First-principles data

r2SCAN predicts that InMg2N [R-3m, #166] has a theoretical density of 4.340 g cm⁻³, a mean nearest-neighbour distance of 2.393 Å, a lattice constant a of 3.215 Å, a lattice parameter c of 22.76 Å and an average In-site bond length (12 nearest neighbors) of 3.274 Å.
PBEsol predicts that PbSnSi2O8 [Cmmm, #65] has a vt (polycrystal) of 3.959 km/s and a θD from elastic constants of 603.6 K.
HSE06 gives Sn3Si2Ge [Imm2, #44] (-1.5% (001) biaxial strain) a calculated band gap Eg of 0.7 eV.
PET-OMat-S+D3(BJ) (machine-learned potential) predicts that B4PAsSb2 [R3m, #160] has a bulk modulus B0 of 121 GPa.
HSE06 predicts that ZnLaAsN [R3m, #160] has a mean density of states in a window of roughly ±0.2 eV centred on EF of 0.391 states/eV per atom and a Fermi velocity averaged over the Fermi surface of 4.816 10⁵ m/s.
PBEsol predicts that MgSr2TeO6 [C2/m, #12] has a lowest q = 0 optical phonon frequency ν_opt (minus sign if imaginary) of 53.14 cm-1.
r2SCAN predicts that Si6CSn5 [C2, #5] has a calculated band gap Eg of 0.0 eV.
PET-MAD-S 1.6 (machine-learned potential) predicts that wurtzite AlAs [P63mc, #186] (+2.4% [0001] uniaxial strain) has a mean atomic volume of 23 Å3/atom. Experimentally, unstrained AlAs (F-43m) has a volume of 22.67 Å³/atom (diffraction).
PBEsol predicts that GaNb5 [P2/m, #10] (+1.5% [100] uniaxial strain) (remark: doubtful: it relaxed to a cell whose proportions differ from the given one's by over 8%) has a calculated band gap Eg of 0.0 eV.
r2SCAN predicts that FeN4 [P-1] (-1% biaxial strain in the (001) plane) (remark: without LO-TO splitting) has an ω_max(Γ) of 1211 cm-1.
Stillinger-Weber (force field) gives ZnHg2STe2 [Cm, #8] a Hill shear modulus of 18.31 GPa, an E_VRH of 49.36 GPa, a νH of 0.348, a polycrystalline longitudinal sound velocity of 3.285 km/s, a vt (polycrystal) of 1.587 km/s and a θD from elastic constants of 173.5 K.
PBEsol predicts that ordered CuGa0.5Al0.5 [C2/m, #12] has a lowest q = 0 optical phonon frequency ν_opt (minus sign if imaginary) of 102.8 cm-1.
PBEsol gives Be4SO3 [Amm2, #38] (-1% (001) biaxial strain) (remark: without LO-TO splitting) an ω_max(Γ) of 910 cm-1.
PBEsol+DMFT gives HfSc3Co2 [Fmm2] a calculated band gap Eg of 0.0 eV.
HLE17 gives Ge2N2O [Imm2, #44] (-0.8% (001) biaxial strain) a calculated band gap Eg of 3.2 eV.
mBEEF predicts that ordered Sr0.75Ca0.25S [Pm-3m, #221] has a mean atomic volume of 27 Å3/atom.
HSE06 gives HgCd5S4Te2 [P1, #1] a lowest q = 0 optical phonon frequency ν_opt (minus sign if imaginary) of 33.69 cm-1.
r2SCAN predicts that CuRh3 [P4/mmm, #123] has a bulk modulus B0 of 240 GPa.
LDA predicts that ordered ZnS0.5Te0.5 [P-4m2, #115] (-1.6% [001] uniaxial strain) has a mean atomic volume of 23 Å3/atom.
r2SCAN gives C11b AlCr2 [I4/mmm, #139] (+1.6% (110) biaxial strain) a calculated band gap Eg of 0.0 eV.
HSE06 predicts that orthorhombic perovskite YLaO3 has a calculated band gap Eg of 6.3 eV.
GAM gives A15 SnV3 a lowest q = 0 optical phonon frequency ν_opt (minus sign if imaginary) of 115.2 cm-1.
r2SCAN+SOC gives CuBa2S3 [Immm, #71] a mean density of states in a window of roughly ±0.2 eV centred on EF of 0.113 states/eV per atom.
PBE0+SOC gives SnCdPb2S4 [R3m, #160] (in the unit cell of Pb2CdSnSe4) (remark: doubtful: a control may not isolate what it is meant to, or may not be quite as described) a calculated minimum direct energy gap of 1.941 eV.